First-principles data

| compound | symmetry | system | method | remark | formation energy [eV per atom] | experiment |
|---|---|---|---|---|---|---|
| WReS2Se2 | P3m1 | - | PET-MAD-S 1.6 (machine-learned potential) | doubtful: it includes the strain energy of another functional's geometry | -0.50 | - |
| W2Rh2CoAl5 | P1 | P1 ordering | r²SCAN | - | -0.47 | - |
| Co2PtAl3 | Cmmm | - | r²SCAN+rVV10 | - | -0.66 | - |
| Fe6PtGe | P4/mmm | - | PET-OMat-S (machine-learned potential) | - | -0.08 | - |
| Ti4FeNi3 | P4/mmm | - | GGA-PBEsol | - | -0.39 | - |
| Ir2Co2PtAl5 | C2/m | - | GGA-PBEsol | - | -0.80 | - |
| Cs2PtAs2 | Cmcm | - | MACE-MPA-0 (machine-learned potential) | - | -0.52 | - |
| AlNi2Cu5 | C2/m | - | SCAN | doubtful: it includes the strain energy of another functional's geometry | -0.15 | - |
| InGaAl4Sb4P2 | Cm | - | r²SCAN+D3(BJ) | - | -0.29 | - |
| AgSn | R-3m | - | PET-MAD-S 1.6 (machine-learned potential) | - | 0.13 | - |
| Al5Ga3P4As4 | Cm | - | r²SCAN+D4 | - | -0.34 | - |
| ZrTa3C4 | C2/m | - | r²SCAN | - | -0.84 | - |
| Ru3NiGa4 | R-3m | - | SevenNet-l3i5 (machine-learned potential) | - | -0.35 | - |
| Ca2PtNi3P4 | P-4m2 | - | GGA-PBEsol | - | -0.90 | - |
| ScAuSn | P-62m | - | PET-MAD-S 1.6 (machine-learned potential) | - | -0.65 | - |
| Ni4Ge | P-1 | - | HSE06 | doubtful: it includes the strain energy of another functional's geometry | -0.08 | - |
| Ti2Ru2CoCuAl2 | P-4m2 | - | LDA | - | -0.62 | - |
| PtAgF4 | C2/m | - | WC | - | -1.11 | - |
| RbIBr6 | R-3m | - | LAK | doubtful: it relaxed to a cell whose proportions differ from the given one's by over 8% | -0.71 | - |
| Na3VSe4 | Immm | - | MACE-MPA-0 (machine-learned potential) | - | -0.78 | - |
| Ni2CuIn5 | Imm2 | - | rev-vdW-DF2 | doubtful: it includes the strain energy of another functional's geometry | 0.03 | - |
| Ir4Au5Ni | P4/mmm | - | SevenNet-0 (machine-learned potential) | - | 0.41 | - |
| Mo2SSeTe2 | R3m | - | LDA | doubtful: it includes the strain energy of another functional's geometry | -0.55 | - |
| Cs2AuIrCl6 | Fm-3m | - | GGA-PBEsol | - | -1.05 | - |
| MgZn2WN4 | I-42m | - | PET-MAD-S 1.6 (machine-learned potential) | - | -0.66 | - |
| sodium metatantalate | Fd-3m | - | LDA | - | -2.85 | NaTaO3 (orthorhombic perovskite, Pnma): formation enthalpy = -1378 kJ/mol, or -2.856 eV/atom (powder, 298 K, oxide melt solution calorimetry with thermochemical cycle) |
| Fe3Si | Fm-3m | spins ferromagnetic | GGA-PBEsol | - | -0.37 | Fe3Si (Fm-3m): formation enthalpy = -81 kJ/mol, or -0.21 eV/atom |
| FeSn2 | Fddd | spins ferromagnetic | r²SCAN | doubtful: it includes the strain energy of another functional's geometry | 0.18 | - |
| HfSbTe4 | C2 | - | PET-OMAD-S (machine-learned potential) | doubtful: it includes the strain energy of another functional's geometry | -0.40 | - |
| Ti2W2N3 | I4/mmm | - | LDA | doubtful: it includes the strain energy of another functional's geometry | -1.36 | - |
| Sr2Ni4Mg3Zn3 | P6/mmm | - | r²SCAN | - | -0.09 | - |
| C20H12I2N4O4 | Cc | - | HSE06+D3(BJ) | doubtful: the cell isn't fully relaxed | -0.11 | - |